First-principles data

PBE predicts that rhombohedral LiLa$_2$Ir$_3$ (R$\bar{3}$m) has an average volume per atom of 19 Å³ per atom.

r2SCAN predicts that Zn2GeS4 (I-42m) has an average volume per atom of 21 Å³ per atom.

r²SCAN+rVV10 gives Ca3CrN3H (P63/m) an average volume per atom of 14 Å³ per atom.

r²SCAN+D4 gives monoclinic NbTe$_2$ an average volume per atom of 27 Å³ per atom. In the lab, NbTe2 (C2/m) shows a volume of 26.20 Å³/atom (diffraction).

r2SCAN gives orthorhombic HfTa$_2$C$_3$ (Immm) an average volume per atom of 12 Å³ per atom.

r²SCAN+rVV10 gives monoclinic TlPb$_2$Br$_4$Cl$_3$ (C2/m) an average volume per atom of 29 Å³ per atom.

r2SCAN gives cubic RbAu (Fm$\bar{3}$m) an average volume per atom of 42 Å³ per atom. When RbAu (Pm-3m) is measured, the volume is 34.41 Å³/atom (293 K, diffraction).

r²SCAN+rVV10 predicts that tetragonal GaZrTe (P4/nmm) has an average volume per atom of 22 Å³ per atom.